DFT results

DFT (PBEsol) gives ordered Hg₀.₅Zn₀.₅S in R3m, No. 160 a Voigt–Reuss–Hill shear modulus of 22.39 GPa, a Young's modulus E in the Hill approximation of 60.39 GPa, an elastic stiffness constant C11 of 96.67 GPa, an elastic stiffness constant C12 of 47.38 GPa and an elastic stiffness constant C13 of 48.36 GPa.

PET-OMAD-S (machine-learned potential) gives LaScO₃ (lanthanum scandium oxide) in P6̄m2, No. 187 a Voigt–Reuss–Hill shear modulus of 37.42 GPa, a Young's modulus E in the Hill approximation of 102.0 GPa, an elastic stiffness constant C11 of 160.6 GPa, an elastic stiffness constant C12 of 112.0 GPa, an elastic stiffness constant C13 of 64.24 GPa and an elastic stiffness constant C33 of 347.4 GPa.

DFT (PBEsol) predicts that TlBiSe2 in C2/m has a Voigt–Reuss–Hill shear modulus of 22.83 GPa, a Young's modulus E in the Hill approximation of 58.09 GPa, a Poisson's ratio (Voigt–Reuss–Hill average) of 0.272, a longitudinal acoustic velocity (polycrystalline average) of 2.975 km/s, a shear sound speed (polycrystalline) of 1.664 km/s and a ΘD (elastic) of 180.0 K.

DFT (PBEsol) predicts that perovskite potassium trifluoromagnesate has a Voigt–Reuss–Hill shear modulus of 47.03 GPa, a Young's modulus E in the Hill approximation of 116.1 GPa, an elastic stiffness constant C11 of 139.0 GPa, an elastic stiffness constant C12 of 39.78 GPa and an elastic stiffness constant C44 of 45.38 GPa. Measurements on KMgF3 (Pm-3m) find a shear modulus of 48.8 GPa, a C11 of 138.5 GPa (298 K, ultrasonic pulse superposition), a C12 of 44.1 GPa (298 K, ultrasonic pulse superposition) and a C44 of 49.83 GPa.

DFT (PBEsol) predicts that B4 magnesium selenide has a Voigt–Reuss–Hill shear modulus of 14.50 GPa, a Young's modulus E in the Hill approximation of 39.53 GPa, an elastic stiffness constant C11 of 69.22 GPa, an elastic stiffness constant C12 of 41.26 GPa and an elastic stiffness constant C13 of 35.75 GPa.

DFT (PBEsol) predicts that rock salt calcium monotelluride has a Voigt–Reuss–Hill shear modulus of 25.62 GPa, a Young's modulus E in the Hill approximation of 63.52 GPa, an elastic stiffness constant C11 of 94.57 GPa, an elastic stiffness constant C12 of 13.74 GPa and an elastic stiffness constant C44 of 18.72 GPa.

DFT (PBEsol) predicts that ZnBeSeTe in R3m, No. 160 ((0001)-plane biaxial strain: -3%) has a Voigt–Reuss–Hill shear modulus of 35.66 GPa, a Young's modulus E in the Hill approximation of 92.44 GPa, an elastic stiffness constant C11 of 132.9 GPa, an elastic stiffness constant C12 of 52.28 GPa and an elastic stiffness constant C13 of 41.40 GPa.

DFT (PBEsol) gives Cu₂O (dicopper oxide) in Pn3̄m, No. 224 a Voigt–Reuss–Hill shear modulus of 4.85 GPa, a Young's modulus E in the Hill approximation of 14.36 GPa, an elastic stiffness constant C11 of 140.4 GPa, an elastic stiffness constant C12 of 124.2 GPa, an elastic stiffness constant C44 of 3.39 GPa and a Poisson's ratio (Voigt–Reuss–Hill average) of 0.481. Measurements on it find a shear modulus of 10.35 GPa (Cu2O type, Hill average from single-crystal elastic constants, ultrasonic pulse), a Young's modulus of 30.12 GPa, a C11 of 121 GPa, a C12 of 105 GPa, a C44 of 10.9 GPa (cubic) and a Poisson's ratio of 0.454 (single crystal, ultrasonic).

PBE+D3(BJ) predicts that Al₂NP in R3m, No. 160 has a Voigt–Reuss–Hill shear modulus of 57.69 GPa, a Young's modulus E in the Hill approximation of 148.3 GPa, an elastic stiffness constant C11 of 190.8 GPa, an elastic stiffness constant C12 of 64.31 GPa, an elastic stiffness constant C13 of 65.76 GPa and an elastic stiffness constant C33 of 277.0 GPa.

DFT (PBEsol) gives PbF₂ (lead difluoride) in Fm3̄m, No. 225 a Voigt–Reuss–Hill shear modulus of 24.13 GPa, a Young's modulus E in the Hill approximation of 65.58 GPa, an elastic stiffness constant C11 of 113.2 GPa, an elastic stiffness constant C12 of 59.45 GPa and an elastic stiffness constant C44 of 22.46 GPa. In the lab, it shows a shear modulus of 22.43 GPa (fluorite, 298 K, Hill average of single-crystal elastic constants, resonance), a Young's modulus of 60.6 GPa (β), a C11 of 88.8 GPa (cubic, single crystal, 300 K), a C12 of 46 GPa (cubic) and a C44 of 24.54 GPa (cubic, single crystal, 300 K).

DFT (PBEsol) gives Mg₃Sb₂ (trimagnesium diantimonide) in P3̄m1, No. 164 (pressurized to 2 GPa) a Voigt–Reuss–Hill shear modulus of 22.04 GPa, a Young's modulus E in the Hill approximation of 58.19 GPa, an elastic stiffness constant C11 of 86.68 GPa, an elastic stiffness constant C12 of 47.67 GPa, an elastic stiffness constant C13 of 30.66 GPa and an elastic stiffness constant C33 of 93.52 GPa. In experiments on Mg3Sb2 (P-3m1) at ambient pressure, the shear modulus is 15.7 GPa (resonant ultrasound spectroscopy) and the Young's modulus is 41 GPa (approximate value).

PET-OMat-S (machine-learned potential) predicts that AgCuIrRu in P4mm, No. 99 has a Voigt–Reuss–Hill shear modulus of 84.00 GPa, a Young's modulus E in the Hill approximation of 216.8 GPa, an elastic stiffness constant C11 of 336.7 GPa, an elastic stiffness constant C12 of 82.82 GPa, an elastic stiffness constant C13 of 131.0 GPa and an elastic stiffness constant C33 of 208.9 GPa.

DFT (PBEsol) predicts that In₂ScNa₃S₆ in C2/m, No. 12 has a Voigt–Reuss–Hill shear modulus of 30.75 GPa, a Young's modulus E in the Hill approximation of 77.14 GPa, a maximum zone-centre phonon frequency ω_max of the modelled cell of 295.1 cm^-1, a ΔE_mix vs. R3̄m NaInS₂ and R3̄m NaScS₂ of 21.92 meV/atom, a Poisson's ratio (Voigt–Reuss–Hill average) of 0.254 and a longitudinal acoustic velocity (polycrystalline average) of 5.073 km/s.

DFT (PBE) predicts that AgNa₃Br₄ in Pm3̄m, No. 221 has a Voigt–Reuss–Hill shear modulus of 10.82 GPa, a Young's modulus E in the Hill approximation of 28.17 GPa, a maximum zone-centre phonon frequency ω_max of the modelled cell of 144.7 cm^-1, a ΔE_mix vs. Fm3̄m AgBr and Fm3̄m NaBr of 0.946 meV/atom, a Poisson's ratio (Voigt–Reuss–Hill average) of 0.302 and a longitudinal acoustic velocity (polycrystalline average) of 3.136 km/s.

PET-OMAD-S (machine-learned potential) gives 3R-calcium disilicide a Voigt–Reuss–Hill shear modulus of 44.36 GPa, a Young's modulus E in the Hill approximation of 107.5 GPa, an elastic stiffness constant C11 of 125.0 GPa, an elastic stiffness constant C12 of 40.71 GPa, an elastic stiffness constant C13 of 26.06 GPa and an elastic stiffness constant C33 of 124.8 GPa.

PET-OMAD-S (machine-learned potential) gives MgAu₂Sc in Fm3̄m, No. 225 a Voigt–Reuss–Hill shear modulus of 38.47 GPa, a Young's modulus E in the Hill approximation of 102.4 GPa, an elastic stiffness constant C11 of 132.0 GPa, an elastic stiffness constant C12 of 85.59 GPa, an elastic stiffness constant C44 of 53.98 GPa and a Poisson's ratio (Voigt–Reuss–Hill average) of 0.331.

DFT (PBEsol) gives B3 zinc monoxide ((001)-plane biaxial strain: +2.25%) a Voigt–Reuss–Hill shear modulus of 39.23 GPa, a Young's modulus E in the Hill approximation of 107.6 GPa, an E(ε) − E(0) of 3.032 meV/atom, a Poisson's ratio (Voigt–Reuss–Hill average) of 0.372 and a longitudinal acoustic velocity (polycrystalline average) of 5.810 km/s. Experiment gives unstrained ZnO (P63mc) a Poisson's ratio of 0.34 and a longitudinal speed of sound of 6350 m/s, or 6.35 km/s. Experiment gives unstrained ZnO (wurtzite, P63mc) a shear modulus of 45 GPa and a Young's modulus of 124 GPa.

DFT (PBE) gives SrCl₂ (strontium dichloride) in Pnnm, No. 58 a Voigt–Reuss–Hill shear modulus of 7.90 GPa, a Young's modulus E in the Hill approximation of 19.55 GPa, a Poisson's ratio (Voigt–Reuss–Hill average) of 0.237, a longitudinal acoustic velocity (polycrystalline average) of 2.990 km/s and a shear sound speed (polycrystalline) of 1.756 km/s. When SrCl2 (fluorite, Fm-3m) is measured, the shear modulus is 14.34 GPa (300 K, Hill average of single-crystal constants, pulse ultrasonic elastic constants), the Poisson's ratio is 0.327 (single crystal, 298 K, isotropic Hill average from single-crystal elastic constants, Brillouin scattering), the longitudinal speed of sound is 4.152 km/s (300 K, isotropic Hill average from single-crystal constants, pulse ultrasonic elastic constants) and the transverse speed of sound is 2.173 km/s (298 K, isotropic Hill average from single-crystal constants, Brillouin scattering elastic constants).

DFT (PBEsol) predicts that ordered Zn₀.₇₅Cd₀.₂₅Se in Cm, No. 8 has a Voigt–Reuss–Hill shear modulus of 23.22 GPa, a Young's modulus E in the Hill approximation of 61.81 GPa, a maximum zone-centre phonon frequency ω_max of the modelled cell of 216.5 cm^-1, a ΔE_mix vs. P63mc CdSe and P63mc ZnSe of 15.72 meV/atom, a Poisson's ratio (Voigt–Reuss–Hill average) of 0.331 and a longitudinal acoustic velocity (polycrystalline average) of 4.107 km/s.

PET-OMAD-S (machine-learned potential) predicts that AlSb in F-43m has a Voigt–Reuss–Hill shear modulus of 29.40 GPa, a Young's modulus E in the Hill approximation of 73.12 GPa, an elastic stiffness constant C11 of 74.40 GPa, an elastic stiffness constant C12 of 34.00 GPa, an elastic stiffness constant C44 of 37.82 GPa and a Poisson's ratio (Voigt–Reuss–Hill average) of 0.243. Measurements on AlSb (F-43m) find a shear modulus of 33 GPa (polycrystal, 298 K), a Young's modulus of 83 GPa (polycrystal, 298 K), a C11 of 87.7 GPa (single crystal, 300 K), a C12 of 44.27 GPa (single crystal, 300 K), a C44 of 40.76 GPa (zinc blende, 300 K) and a Poisson's ratio of 0.268 (isotropic average of measured elastic constants).

PET-OMAD-S (machine-learned potential) gives CsCaH₃ (caesium calcium hydride) in Pm3̄m, No. 221 a Voigt–Reuss–Hill shear modulus of 22.11 GPa, a Young's modulus E in the Hill approximation of 50.60 GPa, an elastic stiffness constant C11 of 54.03 GPa, an elastic stiffness constant C12 of 8.57 GPa, an elastic stiffness constant C44 of 21.70 GPa and a Poisson's ratio (Voigt–Reuss–Hill average) of 0.144.

DFT (PBEsol) predicts that CdHgS2 in P-4m2 has a Voigt–Reuss–Hill shear modulus of 16.62 GPa, a Young's modulus E in the Hill approximation of 45.71 GPa, an elastic stiffness constant C11 of 89.68 GPa, an elastic stiffness constant C12 of 38.88 GPa and an elastic stiffness constant C13 of 54.80 GPa.

DFT (PBEsol) gives wurtzite Si₀.₅Ge₀.₅ in P6₃mc, No. 186 ((0001)-plane biaxial strain: -2.4%) a Voigt–Reuss–Hill shear modulus of 58.92 GPa, a Young's modulus E in the Hill approximation of 146.9 GPa, an elastic stiffness constant C11 of 189.9 GPa, an elastic stiffness constant C12 of 60.85 GPa and an elastic stiffness constant C13 of 39.64 GPa.

PET-OMAD-S (machine-learned potential) gives GaBAs₂ in P4̄m2, No. 115 a Voigt–Reuss–Hill shear modulus of 57.37 GPa, a Young's modulus E in the Hill approximation of 142.6 GPa, a maximum zone-centre phonon frequency ω_max of the modelled cell of 595.0 cm^-1, a Poisson's ratio (Voigt–Reuss–Hill average) of 0.243, a longitudinal acoustic velocity (polycrystalline average) of 5.607 km/s and a shear sound speed (polycrystalline) of 3.268 km/s.